formula, space group, case, experimental value, method, remark, result
Ca4AuBi3, P4/mmm, "Ag substituting for Au, 1 in 4", -, HSE06, doubtful, DOS near E_F (about ±0.4 eV) 0.231 states/eV per atom
dimagnesium germanide (Mg2Ge), "P31m, no. 157", "substitutional lithium impurity at the magnesium site (4-fold site), 1/18 substitution", -, PET-OMat-S (machine-learned potential), -, ΔE_sub -0.39 eV
RuSi7Ge8, P-4m2, far pair, -, HSE06, doubtful: it includes the strain energy of another functional's geometry, energy change ΔE on forming the pair from isolated defects 0.106 eV
(100) WHfO4 surface, "P4/nmm, no. 129", 7.1 Å thin film, -, r2SCAN, -, avg. NN distance r_NN 2.007 angstrom; slab thickness between the outermost nuclei 5.971 angstrom
(001) SrBaGe3 surface, "Cmcm, no. 63", 10.5 Å thin film, -, HSE06, -, E_vac − E_F 2.90 eV
CaF2, Fm-3m, "Nb substituting for Ca, 1 in 8", -, LDA, -, total spin magnetic moment of the cell 1.004 μ_B; maximum local spin moment 0.677 μ_B
Al4CoMn3, "P4/mmm, no. 123", -, -, PBEsol+DMFT, -, largest persistent d-electron local moment in the paramagnet 2.595 μ_B; largest instantaneous d-shell magnetic moment 2.992 μ_B
(100) Ag2MgGeS4 surface, "I-4, no. 82", 11.3 Å thin film, -, r2SCAN, -, calculated energy band gap 1.67 eV
Ir2HfSc, "P4/mmm, no. 123", -, -, vdW-DF-cx, doubtful: it includes the strain energy of another functional's geometry, E_f -0.99 eV/atom
(001) VAu2BaSe4 surface, "I222, no. 23", 8.3 Å thin film, -, HSE06, -, maximum local spin moment 1.247 μ_B
(10-10) AlCo4W surface, "P-3m1, no. 164", 8.0 Å thin film, -, PBEsol, -, E_vac − E_F 4.54 eV
Mo3Ti3Ge2Si, "P31m, no. 157", "neutral germanium vacancy, 27 atoms per supercell", -, OFR2, -, DOS near E_F (about ±0.4 eV) 0.721 states/eV per atom
Al5PdZr, "P4/mmm, no. 123", "substitutional zinc impurity at the aluminum site (11-fold site), 1/20 substitution", -, r2SCAN, -, a-axis lattice constant 4.216 angstrom; length of lattice vector c 6.728 angstrom; avg. dopant–NN distance (11 neighbors) 2.837 angstrom; atomic volume change ΔΩ/Ω_0 -0.260 %
Co4LaCa, "F-43m, no. 216", "neutral cobalt-on-calcium antisite defect, 24-atom cell, chemical potentials of the pure elements", -, r2SCAN+rVV10, -, ΔE_f 0.20 eV
In4Zn2Se7S, "Pm, no. 6", -, -, MACE-MPA-0+D3(BJ) (machine-learned potential), -, mean atomic volume 26.2 Å^3/atom
Ba3Au, -, "(11-20) film, about 14 Å thick, with Cu for the outermost Au", -, HSE06, -, calculated energy band gap 0.00 eV
Ga6InP5As2, "R3m, no. 160", "neutral gallium vacancy (site 1 of 6), 42-atom cell, chemical potentials of the pure elements", -, HSE06, doubtful: it includes the strain energy of another functional's geometry, ΔE_f 5.17 eV
KBH4, P42/nmc, -, volume 12.01 Å³/atom (diffraction), SG4, -, mean atomic volume 12.0 Å^3/atom
(010) La6SbBi5 surface, "C2/m, no. 12", 13.9 Å thin film, -, PET-OMat-S (machine-learned potential), -, γ_surf 0.80 J/m²
WMnN2, "P63/mmc, no. 194", "neutral tungsten vacancy, 32-atom cell, chemical potentials of the pure elements", -, HSE06, doubtful: it includes the strain energy of another functional's geometry, ΔE_f 2.30 eV
(010) Cd2BaK2Te4 surface, "C2/m, no. 12", 4.6 Å thin film, -, r2SCAN, -, electron affinity χ 2.43 eV
(010) Mg2GeSiO6 surface, "P21/c, no. 14", 7.6 Å thin film, -, HISS, -, calculated energy band gap 5.39 eV
PbCd2Se3, C2/c, "neutral Cd vacancy (site 1 of 2), 36-atom cell, from the pure elements", -, optPBE-vdW, doubtful: it includes the strain energy of another functional's geometry, ΔE_f 1.70 eV
(010) Co3Si surface, "Cmcm, no. 63", 11.0 Å thin film, -, BEEF-vdW, -, E_vac − E_F 4.98 eV
SnIn2SrO6, "R3, no. 146", "substitutional rubidium impurity at the strontium site, 1/4 substitution", -, r2SCAN, -, total spin magnetic moment of the cell 1 μ_B; maximum local spin moment 0.165 μ_B
InSc2MgN, "P4/mmm, no. 123", "substitutional carbon impurity at the nitrogen site, 1/8 substitution", -, HSEsol, -, DOS near E_F (about ±0.4 eV) 0.172 states/eV per atom
MgBa2AsSb, "Cmc21, no. 36", -, -, HISS+SOC, -, calculated energy band gap 1.49 eV
chalcopyrite CdSnP2, I-42d, "Ag substituting for Sn, 1 in 8", -, HSE06, doubtful, ΔE_sub 3.33 eV
AuNb2Ta3, "P4/mmm, no. 123", "neutral tantalum vacancy (next to 4 Au, 4 Nb and 6 Ta), 24 atoms per supercell", -, mBEEF, -, DOS near E_F (about ±0.4 eV) 0.966 states/eV per atom
cobalt metal (Co), "P6/mmm, no. 191", "(10-11) facet, 9.8 Å thin film", -, LDA, -, DOS near E_F (about ±0.2 eV) 1.128 states/eV per atom; spin polarization around the Fermi energy -70.45 %; maximum local spin moment 1.790 μ_B
InZnCa, "P31m, no. 157", "substitutional gallium impurity at the zinc site, 1/9 substitution", -, HSE06, -, DOS near E_F (about ±0.4 eV) 0.432 states/eV per atom
VZrHf2Se8, "P2/m, no. 10", "neutral hafnium vacancy (site 2 of 2), 24 atoms per supercell", -, HSE06+D3(BJ), -, total spin magnetic moment of the cell 2.693 μ_B; maximum local spin moment 1.711 μ_B